Compound & Space group & Case & Functional & Result & expt. \\
\hline
rhombohedral Pr5Th3S6 & R-3m & spin polarization neglected & r2SCAN+rVV10 & formation energy from the elements -1.8 eV atom⁻¹ & - \\
tetragonal RbF & I41md & - & r2SCAN+rVV10 & V/N 21 Å³ per atom & RbF (Fm-3m): volume 22.43 Å³/atom (diffraction) \\